Calculated properties

VCoB2 (I-4m2) (at 2.5 GPa) was studied in DFT (PBEsol), where its electronic density of states near the Fermi level (within about 0.2 eV) equals 0.493 states/eV per atom.
TiSn3S4Se4 (P3m1, No. 156) (+0.75% biaxial strain in the (0001) plane) was studied in PBE+D3(BJ), where its unit-cell edge length a equals 3.711 Å, its c-axis lattice parameter equals 23.52 Å, its ρ_calc equals 5.021 g/cm3, its average nearest-neighbor distance equals 2.609 Å, its smallest first-neighbour distance of selenium equals 2.625 Å and its maximum first-shell Se–neighbour separation r_max equals 2.698 Å.
Within DFT (PBE), a 2D sheet of Sb2STe2 (+1.2% biaxial strain in its plane) is found to have a CBM depth below vacuum of 4.53 eV.
Within rev-vdW-DF2, a 2D sheet of GaS (-1.5% biaxial strain in its plane) is found to have an energy difference ΔE with respect to the unstrained lattice of 4.067 meV atom⁻¹ and an average in-plane stress (tensile positive) of -1.619 N/m.
Within HSE06@PBE, Al2PAs (R3m) (+2.4% biaxial strain in the (0001) plane) is found to have a calculated energy band gap of 2.08 eV.
spinel ZnGa2O4 (+1% uniaxial strain along [111]) was studied in HSE06@PBE, where its calculated energy band gap equals 4.24 eV.
α-SeBr (-0.8% biaxial strain in the (010) plane) was studied in rev-vdW-DF2, where its orientationally averaged effective hole mass (harmonic average) equals 1.217 mₑ, its energy difference ΔE with respect to the unstrained lattice equals 0.677 meV atom⁻¹ and its ⟨σ∥⟩ (tension positive) equals -0.342 GPa.
Zn3SeTe2 (Cmc21, No. 36) was studied in Stillinger-Weber (force field), where its volume equals 26.5 Å³/atom.
K2Te (Fm-3m) (+0.5% biaxial strain in the (110) plane) was studied in DFT (PBE), where its volume equals 46.9 Å³/atom. In experiments on unstrained K2Te (Fm-3m), the volume is 45.15 Å³/atom (diffraction).
Within DFT (PBE), a sheet of GeSnI4 (+0.75% biaxial strain in its plane) is found to have an average nearest-neighbor distance of 3.083 Å, a thickness d from the bottommost to the topmost atom of 3.618 Å, a smallest first-neighbour distance of germanium of 3.054 Å and a maximum first-shell Ge–neighbour separation r_max of 3.065 Å.
Within SevenNet-0+D3(BJ) (machine-learned potential), CdI2-type SnSe2 (+1.5% uniaxial strain along [1-100]) is found to have a volume of 25.0 Å³/atom. Experimentally, unstrained SnSe2 (P-3m1) has a volume of 25.73 Å³/atom (diffraction).
AgCu2Ge (Pm, No. 6) (-4.5% uniaxial strain along [010]) was studied in DFT (PBE), where its electronic density of states near the Fermi level (within about 0.2 eV) equals 0.287 states/eV per atom and its σ_uniaxial (tensile > 0) equals -2.788 GPa.
Within DFT (PBEsol), ScV2N2Br (P-6m2) (+4.5% uniaxial strain along [1-100]) is found to have a calculated energy band gap of 0.00 eV.
cubic InP (F-43m, No. 216) was studied in GW (G0W0@LDA), where its calculated Eg (direct) equals 1.240 eV. When InP (F-43m) is measured, the band gap is 1.3 eV (300 K).
zinc blende BeS (F-43m, No. 216) (-2% uniaxial strain along [001]) was studied in PBE0@PBE, where its calculated energy band gap equals 4.56 eV. Measurements on unstrained BeS (F-43m) find a band gap of 5.5 eV.
Within PW91, Y2PbTiO6 (R32, No. 155) is found to have an average electron effective mass of 2.48 mₑ.